Task: estimate the r2SCAN meta-GGA result for Rb2AgSbCl6 (Fm-3m).
Answer: mean electron mass 0.36 m_e

Task: estimate the GGA-PBE result for tetragonal PbTiO3 (P4mm) (-2% biaxial strain in the (001) plane).
Answer: volume 14 Å³/atom
Experimentally, unstrained PbTiO3 (P4mm) has a volume of 12.68 Å³/atom (298 K, diffraction).

Q: What does HSE06@PBE give for rhombohedral KNbO3 (R3m)?
A: The calculated band gap is 4.3 eV.

Task: estimate the r2SCAN meta-GGA result for LuScSi2O7 (C2).
Answer: hole mass (harmonic mean over directions) 3.115 m_e

Q: What does PBE+D3(BJ) give for Mo4SeTe7 (Pm)?
A: The energy of formation is -0.3 eV/atom.

Task: estimate the GGA-PBEsol result for HfTiO4 (I-4m2) (+2.25% shear strain between [110] and [001]) (remark: doubtful: the cells may differ in a second way, such as a distortion that only some of them made, so their differences needn't come from the stated change).
Answer: mean electron mass 0.97 m_e

Q: What does GGA-PBE give for Sc4InN5 (I4/m) (under biaxial strain of -1.6% in the (100) plane)?
A: The lattice constant c is 4.476 Å, the density is 5.225 g/cm³, the mean distance to the nearest neighbour is 2.201 Å, the shortest distance from Sc to its first shell of neighbours is 2.176 Å, the longest distance from Sc to its first shell of neighbours is 2.328 Å and the strain normal to the (100) plane is 1.089 %.

Q: What does GGA-PBE give for SiGe (P-3m1)?
A: The lowest optical phonon at the zone centre (negative if imaginary) is 72.73 cm⁻¹.

Q: What does GGA-PBEsol give for Nb4BCTe2 (P-3m1)?
A: The density of states within about 0.2 eV of the Fermi level is 0.517 states/eV per atom.

Task: estimate the SevenNet-0+D3(BJ) (machine-learned potential) result for a sheet of CdCl2.
Answer: lowest optical phonon at the zone centre (negative if imaginary) 111.0 cm⁻¹

Q: What does rev-vdW-DF2 give for VWSe2Te2 (P-6m2) (fixed TaWSe2Te2 cell)?
A: The mean distance to the nearest neighbour is 2.638 Å and the mean distance from the V site to its 6 nearest neighbours is 2.544 Å.

Task: estimate the GGA-PBEsol result for Bi2WO6 (Cmce) (ε_[001] = +1%, uniaxial).
Answer: lattice constant a 5.348 Å, lattice constant b 16.59 Å, lattice constant c 5.450 Å, density 9.586 g/cm³, mean distance to the nearest neighbour 2.054 Å and shortest distance from O to its first shell of neighbours 1.890 Å
Experiment gives unstrained Bi2WO6 (Pca21) a density of 9.5 g/cm³.

Q: What does DFT-LDA give for a 2D form of BiNbSe4 (uniaxial strain of +0.75% in the sheet plane, transverse to the shortest primitive vector)?
A: The transverse strain in the plane is -0.212 %.

Q: What does HSE06 hybrid DFT give for a 2D form of PbBi2Te4?
A: The ionization energy is 5.8 eV.

Task: estimate the PBE+D3(BJ) result for MoWS4 (C2/m) (-0.5% biaxial strain in the (100) plane).
Answer: hole mass (harmonic mean over directions) 0.710 m_e, energy relative to the unstrained cell 0.914 meV/atom and mean in-plane stress, positive in tension -1.491 GPa

Task: estimate the r2SCAN meta-GGA result for Cu2ZnSnSe4 (Amm2).
Answer: density 5.618 g/cm³ and mean distance to the nearest neighbour 2.425 Å
When Cu2ZnSnSe4 (tetragonal, I-4) is measured, the density is 5.671 g/cm³ (single crystal, grown by Bridgman method, X-ray density).